First-principles data

Q: What does PBEsol give for Si: the Si(001) surface with 1 C, 2 Si and 2 H added, structure 22f138?
A: The E − E_start is -0.41 eV.

Q: What does DFT (r2SCAN) give for a (120)-oriented surface of beta-platinum dioxide (remark: may be polar)?
A: The surface formation energy is 1.81 J m⁻².

Q: What does r2SCAN+rVV10 give for a (010)-oriented surface of ThHf3Sb (No. 63)?
A: The surface formation energy is 0.71 J m⁻².

Q: What does r2SCAN give for C-face 3C-SiC(111) terminated with 2/3 N and 1/3 CH3 under +1% strain?
A: The ionisation energy is 5.20 eV and the electron affinity χ is 3.55 eV.

Q: What does r2SCAN give for Ga-doped Si with a doping level of 10^20.4 cm⁻³ and a growth temperature of 1200 °C (remark: in holes, at the solubility limit)?
A: The doping limit in cm⁻³ (log10) is 20.51.

Task: estimate the HSE06 with PBEsol spin-orbit shift result for WS2 with Nb impurities at 10^19.2 cm⁻³, grown at 700 °C under conditions corresponding to 0 on a scale from anion-poor (0) to anion-rich (1).
Answer: acceptor ionization energy 0.177 eV

Q: What does DFT (PBE) give for BaAu (No. 187)?
A: The mass per unit volume is 7.33 g cm⁻³, the formation energy with respect to competing phases is 126 meV/atom, the cohesive energy Ec is 3.08 eV/atom and the Fermi-level density of states is 1.39 per eV per atom.

Q: What does DFT (PBE) give for D022 NbPd3 (No. 139)?
A: The cell volume per atom is 15.6 A^3/atom.
As measured, it has a volume of 15.01 Å³/atom (diffraction).